Calculated properties

Task: estimate the DFT-r2SCAN result for KNaCmTaO5 (P4/nmm, no. 129).
Answer: valence-band separation E_v1 − E_v2 within the VBM spin channel 0.67 eV

Task: estimate the r2SCAN+U result for Fe5 O12 Si3 (Cc, no. 9).
Answer: volume per atom 10 Å^3/atom
When Fe5 O12 Si3 (Ia-3d) is measured, the volume is 10.06 Å³/atom (diffraction).

Task: estimate the r2SCAN+rVV10 result for Cs2Sn2Sb2Te (C2/m).
Answer: ⟨V_Bader⟩(Cs) 41.9 Å³, ⟨V_Bader⟩(Sn) 31.7 Å³, ⟨V_Bader⟩(Sb) 48.8 Å³ and ⟨V_Bader⟩(Te) 50.7 Å³

Task: estimate the DFT-r2SCAN result for the Y-Ru-Zn compound Y5Ru4Zn (P4/mmm, no. 123).
Answer: average Bader charge of Y 1.50 e, average Bader charge of Ru -1.61 e and average Bader charge of Zn -1.06 e

Task: estimate the DFT-r2SCAN result for the magnesium platinum germanide Mg8PtGe2 (C2/m, no. 12).
Answer: average interband dielectric loss factor ε″ over the 800–2500 nm band 34

Task: estimate the DFT-r2SCAN result for the platinum indium antimonide PtInSb (F-43m, no. 216).
Answer: absorption cross section per unit volume of a small sphere in water from 400 to 700 nm 11 μm²/μm³ and absorption cross section per unit volume of a small sphere in water from 700 to 1350 nm 7.5 μm²/μm³

Q: What does r2SCAN + spin-orbit coupling give for S4 Si1 Sr2 (Pnma, no. 62)?
A: The energy separation of the spin-split valence bands is 0.00 meV, the linear-in-k valence-band spin-splitting parameter is 0.00 eV Å, the conduction band spin-splitting energy is 0.00 meV and the conduction-band spin-splitting constant α is 0.00 eV Å.

Q: What does DFT-r2SCAN give for the vanadium nickel phosphide VNi2P3 (Pmc2_1, no. 26)?
A: The modulus of rigidity is 93.5 GPa, the E is 238 GPa, the Poisson's coefficient ν is 0.27, the ρ is 5.94 g/cm3, the bulk modulus −V(∂P/∂V) is 175 GPa and the universal anisotropy index A^U is 0.15.